{"compound": "La₂Au₄CuGa₃", "space_group": "#115", "system": "Co(Au) center (site 2 of 3), 1/16 substitution", "method": "DFT-r2SCAN", "remark": "doubtful", "largest spin moment on one atom [μB]": 1.563}
{"compound": "NbSnPt2S8", "space_group": "C2/m", "system": "neutral Sn-on-Pt antisite, 24-atom cell, from the pure elements", "method": "rVV10", "remark": "doubtful: the cells may differ in a second way, such as a distortion that only some of them made, so their differences needn't come from the stated change", "formation energy [eV]": -0.3}
{"compound": "B2 WMo", "space_group": "Pm-3m", "system": "Nb substituting for W, 1 in 16", "method": "DFT-PBEsol", "density of states within about 0.4 eV of the Fermi level [states/eV per atom]": 0.534}
{"compound": "GeBi₂Se₄", "space_group": "#8", "method": "r2SCAN+rVV10", "calculated band gap [eV]": 0.3}
{"compound": "BaZn2Al", "space_group": "R-3m", "method": "DFT-r2SCAN", "density of states within about 0.2 eV of the Fermi level [states/eV per atom]": 0.606, "mean Fermi velocity [10⁵ m/s]": 5.299}
{"compound": "LaRhGa₄SiGe", "space_group": "#99", "method": "BEEF-vdW", "density of states within about 0.4 eV of the Fermi level [states/eV per atom]": 0.369, "energy of mixing from LaRhGa4Si2 and LaRhGa4Ge2 in the P4/mmm structure [meV/atom]": 1.509}
{"compound": "Nb₂VMo₅", "space_group": "#139", "method": "PET-MAD-S 1.6 (machine-learned potential)", "bulk modulus [GPa]": 147}
{"compound": "Na2TlPO4", "space_group": "I-42m", "system": "(100) surface, 14.1 Å film", "method": "r2SCAN+D3(BJ)", "electron affinity [eV]": 3.2}
{"compound": "AgIn₅Te₈", "space_group": "#111", "system": "I(Te) center (next to 1 Ag and 2 In), 1/16 substitution", "method": "DFT-HSE06", "calculated widest gap near the Fermi level [eV]": 0.931, "calculated gap between filled and empty levels [eV]": 0.000, "observed": "undoped AgIn5Te8 (P-42m): band gap = 1.11 eV (optical)"}
{"compound": "CaCuBi", "space_group": "#186", "system": "Sb(Bi) center, 1/8 substitution", "method": "DFT-r2SCAN", "remark": "doubtful: it relaxed to a cell whose proportions differ from the given one's by over 8%", "substitution energy [eV]": -0.6}
{"compound": "ZrPtPd₄", "space_group": "#216", "method": "DFT-r2SCAN", "bulk modulus [GPa]": 194}
{"compound": "D019 WIr₃", "system": "Mg(Ir) center, 1/18 substitution", "method": "vdW-DF3-opt1", "remark": "doubtful: it includes the strain energy of another functional's geometry", "substitution energy [eV]": 0.8}
{"compound": "D022 TiAl3", "space_group": "I4/mmm", "system": "Hg substituting for Al (site 1 of 2), 1 in 27", "method": "DFT-r2SCAN", "substitution energy [eV]": 1.4}
{"compound": "Rh₄Zn₃Sb", "space_group": "#139", "system": "(100) facet, thickness t = 10.8 Å", "method": "DFT-PBEsol", "density of states within about 0.2 eV of the Fermi level [states/eV per atom]": 0.461}
{"compound": "Nd2Ru2O7", "space_group": "I41/amd", "method": "DFT-PBEsol", "density of states within about 0.4 eV of the Fermi level [states/eV per atom]": 1.605, "spin polarisation near the Fermi level [%]": 58.80, "largest spin moment on one atom [μB]": 2.779, "observed": "Nd2Ru2O7 (Fd-3m): ordered moment = 1.54 μB (for Nd, at 0.4 K, by neutron diffraction, on a powder)"}
{"compound": "BaRh2Ge2", "space_group": "I4/mmm", "system": "(101) surface, 11.8 Å film", "method": "BEEF-vdW", "calculated band gap [eV]": 0.0}
{"compound": "ordered EuRhAl₄Si₀.₅Ge₁.₅", "space_group": "#107", "method": "DFT-PBEsol", "volume [Å³/atom]": 18}
{"compound": "Ca4GeTe5", "space_group": "I4", "method": "DFT-r2SCAN", "volume [Å³/atom]": 32}
{"compound": "ordered Sc₁.₅Al₀.₅N", "space_group": "#194", "system": "C(N) center, 1/16 substitution", "method": "MACE-MPA-0 (machine-learned potential)", "substitution energy [eV]": 2.6}
{"compound": "Sr3HfV2O9", "space_group": "P-3m1", "system": "Fe substituting for V, 1 in 4", "method": "BLYP", "density of states within about 0.4 eV of the Fermi level [states/eV per atom]": 0.200, "spin polarisation near the Fermi level [%]": 5.18, "net spin moment of the cell [μB]": 6.199, "largest spin moment on one atom [μB]": 3.861}
{"compound": "Ir₃Al₄", "space_group": "#166", "system": "(0001) facet, thickness t = 20.2 Å", "method": "r2SCAN+rVV10+SOC", "calculated band gap [eV]": 0.0}
{"compound": "Ga₂NAs", "space_group": "#26", "system": "V(Ga)× center (site 1 of 2), 32 atoms per supercell, pure elements as reference", "method": "DFT-PBEsol", "formation energy [eV]": 2.3}
{"compound": "CuGe2As3", "space_group": "Cc", "system": "(010) surface, 17.8 Å film", "method": "HSEsol", "remark": "doubtful", "work function [eV]": 4.7}
{"compound": "BaNiSiGe", "space_group": "Pm", "method": "DFT (LDA)", "calculated band gap [eV]": 0.0}
{"compound": "CaZnGa₃", "system": "(100) film, ca. 8 Å thick", "method": "DFT-HSE06", "work function [eV]": 4.0}
{"compound": "SrPdZnGe₂", "space_group": "#119", "method": "DFT-HSE06", "remark": "doubtful: it includes the strain energy of another functional's geometry", "formation energy [eV/atom]": -0.6}
{"compound": "Ti4TaRu", "space_group": "C2/m", "system": "(010) surface, 8.9 Å film", "method": "vdW-DF3-opt1", "remark": "doubtful: it includes the strain energy of another functional's geometry", "surface energy [J/m2]": 2.2}
{"compound": "Mo₂Al", "space_group": "#164", "system": "V(Mo)× center, 27-atom supercell", "method": "OFR2", "density of states within about 0.4 eV of the Fermi level [states/eV per atom]": 0.530}
{"compound": "CsRbCaCl₄", "system": "(100) film, ~8 Å thick, outermost Ca replaced by Ba", "method": "TASK", "ionization energy [eV]": 6.5}
{"compound": "CsPbBiCl₆", "space_group": "#149", "method": "DFT-PBEsol", "volume [Å³/atom]": 38}
{"compound": "ordered Ta₀.₂₅Nb₀.₇₅Ru", "space_group": "#139", "method": "optB88-vdW", "remark": "doubtful: it includes the strain energy of another functional's geometry", "formation energy [eV/atom]": -0.2}
{"compound": "Sr₂Cu₂CoO₂S₂", "space_group": "#139", "system": "(100) facet, thickness t = 5.7 Å", "method": "DFT-HSE06", "remark": "doubtful", "electron affinity [eV]": 2.9}